DFT results

| Formula | Symmetry | System | experimental value | Method | Volume [Å³/atom] |
|---|---|---|---|---|---|
| Sb2SeTe2 | #160 | +2% uniaxial strain along [11-20] | unstrained Sb2SeTe2 (R-3m): volume = 30.32 Å³/atom (302 K, diffraction) | PBE+D3(BJ) | 29.7 |